{"compound": "hexagonal WV2C3", "space_group": "#190", "system": "on the lattice of V2WN3", "method": "DFT-PBE", "mean density of states in a window of roughly ±0.4 eV centred on EF [states/eV per atom]": 0.716}
{"compound": "Nb7Co6", "space_group": "R-3m", "system": "+0.75% biaxial strain in the (0001) plane", "method": "DFT (r2SCAN)", "mean density of states in a window of roughly ±0.4 eV centred on EF [states/eV per atom]": 1.027}
{"compound": "tetragonal RuTiSr2O6", "space_group": "#87", "method": "DFT-PBEsol", "mean density of states in a window of roughly ±0.4 eV centred on EF [states/eV per atom]": 0.296, "spin polarisation in the vicinity of the Fermi level [%]": -47.04, "largest atomic spin magnetic moment [Bohr magnetons]": 1.452}
{"compound": "trigonal Ga2NSb", "space_group": "#156", "method": "DFT (LDA)", "mean density of states in a window of roughly ±0.4 eV centred on EF [states/eV per atom]": 0.312}
{"compound": "Ru6MoSi6", "space_group": "P6/mmm", "method": "DFT-PBE", "mean density of states in a window of roughly ±0.4 eV centred on EF [states/eV per atom]": 0.696}
{"compound": "orthorhombic FeMn3La4Si4", "space_group": "#25", "method": "DFT-PBEsol", "mean density of states in a window of roughly ±0.4 eV centred on EF [states/eV per atom]": 0.883, "spin polarisation in the vicinity of the Fermi level [%]": -36.72, "largest atomic spin magnetic moment [Bohr magnetons]": 1.940}
{"compound": "orthorhombic Al11NiTa4", "space_group": "#21", "system": "+2% biaxial strain in the (001) plane, other dimensions held", "method": "DFT-PBE", "mean density of states in a window of roughly ±0.4 eV centred on EF [states/eV per atom]": 0.379}
{"compound": "monoclinic ordered Hf1.5Ti0.5NbN3", "space_group": "#12", "system": "+3% uniaxial strain along [001]", "method": "DFT-PBEsol", "mean density of states in a window of roughly ±0.4 eV centred on EF [states/eV per atom]": 0.363}
{"compound": "trigonal ZrSeS", "space_group": "#164", "method": "rev-vdW-DF2", "mean density of states in a window of roughly ±0.4 eV centred on EF [states/eV per atom]": 0.397}
{"compound": "hexagonal Os2Zr", "space_group": "#194", "system": "at 3 GPa", "method": "DFT (r2SCAN)", "mean density of states in a window of roughly ±0.4 eV centred on EF [states/eV per atom]": 0.840}
{"compound": "MnCoS", "space_group": "P-43m", "method": "revPBE", "mean density of states in a window of roughly ±0.4 eV centred on EF [states/eV per atom]": 0.756, "spin polarisation in the vicinity of the Fermi level [%]": 37.19, "largest atomic spin magnetic moment [Bohr magnetons]": 3.405}
{"compound": "InB5N5Sb", "space_group": "P3m1", "method": "rVV10", "mean density of states in a window of roughly ±0.4 eV centred on EF [states/eV per atom]": 0.194}
{"compound": "orthorhombic W3TaS8", "space_group": "#25", "system": "+2% biaxial strain in the (010) plane", "method": "GFN1-xTB (tight binding)", "mean density of states in a window of roughly ±0.4 eV centred on EF [states/eV per atom]": 0.294, "strain energy [meV/atom]": 9.514, "mean in-plane stress σ∥ (positive = tensile) [GPa]": 4.234}
{"compound": "monoclinic Co5SbO12", "space_group": "#12", "system": "+0.75% shear strain between [010] and [001]", "method": "PBE+D3(BJ)", "mean density of states in a window of roughly ±0.4 eV centred on EF [states/eV per atom]": 0.619, "spin polarisation in the vicinity of the Fermi level [%]": -68.64, "largest atomic spin magnetic moment [Bohr magnetons]": 0.679, "strain energy [meV/atom]": 0.020, "shearing stress (τ) [GPa]": 0.096}
{"compound": "orthorhombic Zn5Pt5Li2", "space_group": "#35", "method": "DFT-PBE", "mean density of states in a window of roughly ±0.4 eV centred on EF [states/eV per atom]": 0.344}
{"compound": "WMoTe4", "space_group": "P21/m", "method": "optB88-vdW", "mean density of states in a window of roughly ±0.4 eV centred on EF [states/eV per atom]": 0.308}
{"compound": "Ta3SbS10", "space_group": "P4mm", "method": "DFT-PBEsol", "mean density of states in a window of roughly ±0.4 eV centred on EF [states/eV per atom]": 0.283}
{"compound": "monoclinic molybdenum ditelluride", "space_group": "#11", "system": "+3% biaxial strain in the (001) plane, other dimensions held", "method": "DFT (LDA)", "mean density of states in a window of roughly ±0.4 eV centred on EF [states/eV per atom]": 0.398, "strain energy [meV/atom]": 24.71, "mean in-plane stress σ∥ (positive = tensile) [GPa]": 4.918}
{"compound": "ferberite (iron tungstate)", "space_group": "#13", "experiment": "ordered moment 4.75 μB (for Fe, 30 K, neutron powder diffraction)", "method": "BLYP", "mean density of states in a window of roughly ±0.4 eV centred on EF [states/eV per atom]": 0.476, "spin polarisation in the vicinity of the Fermi level [%]": -99.87, "largest atomic spin magnetic moment [Bohr magnetons]": 3.557}
{"compound": "CuAl5", "space_group": "P-3m1", "system": "on the lattice of TiAl5", "method": "WC", "mean density of states in a window of roughly ±0.4 eV centred on EF [states/eV per atom]": 0.381}
{"compound": "cubic rhenium ditelluride", "space_group": "#205", "method": "rVV10", "mean density of states in a window of roughly ±0.4 eV centred on EF [states/eV per atom]": 0.936, "spin polarisation in the vicinity of the Fermi level [%]": -37.42, "largest atomic spin magnetic moment [Bohr magnetons]": 0.560, "energy relative to the 2H phase [meV/atom]": 47.41}
{"compound": "monoclinic ordered W0.75Mo0.25TiSi2", "space_group": "#6", "method": "DFT (LDA)", "mean density of states in a window of roughly ±0.4 eV centred on EF [states/eV per atom]": 0.620}
{"compound": "MoZr2TiSi8", "space_group": "Amm2", "system": "+2.4% shear strain between [100] and [001]", "method": "DFT (r2SCAN)", "mean density of states in a window of roughly ±0.4 eV centred on EF [states/eV per atom]": 0.415, "strain energy [meV/atom]": 2.694, "shearing stress (τ) [GPa]": 2.351}
{"compound": "hexagonal ordered SrZn2.5Cd2.5", "space_group": "#187", "method": "PW91", "mean density of states in a window of roughly ±0.4 eV centred on EF [states/eV per atom]": 0.391}